crystal; symmetry; system; theory; remark; result; expt.
Zr3HfO8; Pmmm; -; DFT (PBEsol); -; average electron effective mass 0.79 m_0; -
trigonal Ga1 In1 S2; P3̄m1; cell parameters taken from InGaSe₂; PBE+D3(BJ); -; lowest optical phonon frequency at Γ (imaginary shown as negative) 14.49 cm-1; -
linzhiite (iron disilicide); -; -; PET-OMat-S (machine-learned potential); -; average volume per atom 12.5 Å³/atom; volume = 12.47 Å³/atom (diffraction)
PdPtNi2; R-3m; -; DFT (PBE); -; "Drude plasma energy ħω_p along the c axis 5.773 eV; mean ρ_0 × λ over crystal directions 5.558 10⁻¹⁶ Ω m²; ρ_0λ within the basal plane 5.305 10⁻¹⁶ Ω m²; ρλ along the c-axis 6.145 10⁻¹⁶ Ω m²"; -
trigonal Cd4 Mg1 S6 Zn1; P3m1; +1.2% (101̄0) biaxial strain; HSE06@PBE; -; calculated minimum direct band gap 2.219 eV; -
cubic diplatinum silicide; Fm3̄m; -; WC; -; "DOS within ~0.2 eV of E_F 0.578 states/eV per atom; mean Fermi speed 5.055 10⁵ m/s"; -
rock salt yttrium monotelluride; -; -; DFT (PBEsol); -; formation energy from the elements -1.38 eV per atom; -
rhombohedral Ge3 Si1; R3m; -1% (101̄0) biaxial strain; PET-OMAD-S (machine-learned potential); -; "ΔE vs. the undeformed cell 2.012 meV per atom; mean in-plane normal stress in the tension-positive convention -1.492 GPa"; -
trigonal Al2 As2 Ga1 P1; P3m1; -; GFN1-xTB (tight binding); -; average volume per atom 22.0 Å³/atom; -
orthorhombic Al2 In1 La2 Sb1; Imm2; -; DFT (PBEsol); -; calculated band-gap energy 0.00 eV; -
orthorhombic O6 Pt3 Zn1; Cmmm; -; PET-OMat-S (machine-learned potential); -; average volume per atom 11.6 Å³/atom; -
monoclinic Ge2 S1 Se3 Sn2; Pm; +2.4% axial strain in the [100] direction; rev-vdW-DF2; -; "a-axis lattice constant 4.472 Å; length of lattice vector b 3.976 Å; unit-cell parameter c 11.32 Å; calculated density 5.375 g/cm^3; average nearest-neighbor distance ⟨d_NN⟩ 2.604 Å; minimum first-shell coordination distance d_min of Ge 2.445 Å"; -
trigonal tellurium; P3₁21; -; PET-OMat-S+D3(BJ) (machine-learned potential); -; average volume per atom 32.7 Å³/atom; volume = 33.99 Å³/atom (diffraction)
NbW2CN2; Cm; +1.5% biaxial strain in the (001) plane; DFT (PBEsol); -; "longest W bond length in the first coordination shell 2.237 Å; strain along the (001) plane normal -0.977 %"; -
tetragonal Cl3 P1 Y2; P4/mmm; +3% [110] uniaxial strain, lateral dimensions fixed; DFT (PBEsol); -; "DOS within ~0.2 eV of E_F 0.269 states/eV per atom; ΔE vs. the undeformed cell 7.488 meV per atom; tension-positive uniaxial stress 3.073 GPa"; -
BaMgC2O6; R-3m; +2.25% biaxial strain in the (10-10) plane; PET-OMAD-S (machine-learned potential); -; "ΔE vs. the undeformed cell 5.070 meV per atom; mean in-plane normal stress in the tension-positive convention 2.853 GPa"; -
orthorhombic Al3 Mo12 Ni1; Pmmm; -; DFT (PBE); -; average volume per atom 15.1 Å³/atom; -
orthorhombic Mo1 Nb1 P3 Ta1; Amm2; +2% axial strain in the [100] direction; r2SCAN meta-GGA; -; "DOS within ~0.4 eV of E_F 0.354 states/eV per atom; ΔE vs. the undeformed cell 6.068 meV per atom; tension-positive uniaxial stress 6.310 GPa"; -
trigonal As1 Br1 Zn2; P3m1; -; optB88-vdW; -; average volume per atom 26.6 Å³/atom; -
Hf6 S10 Se1 Te1; -; ultrathin sheet, +2% in-plane biaxial strain; PW91; -; electron affinity 5.08 eV; -
Pd2AuNiGe2; P-6m2; -; optB86b-vdW; doubtful: it includes the strain energy of another functional's geometry; formation energy from the elements -0.15 eV per atom; -
fluorite-type nickel disilicide; -; P = 4 GPa; DFT-LDA; -; "DOS within ~0.2 eV of E_F 0.297 states/eV per atom; mean Fermi speed 6.823 10⁵ m/s"; -
cubic sodium hexafluoroindate; Fm3̄m; -; GLLB-SC; -; calculated minimum direct band gap 9.850 eV; -
WMoS4; P-6m2; -; DFT-LDA; -; calculated band-gap energy 0.73 eV; WMoS4 (alloy, P63/mmc): band gap = 1.4 eV (photoluminescence at ambient conditions)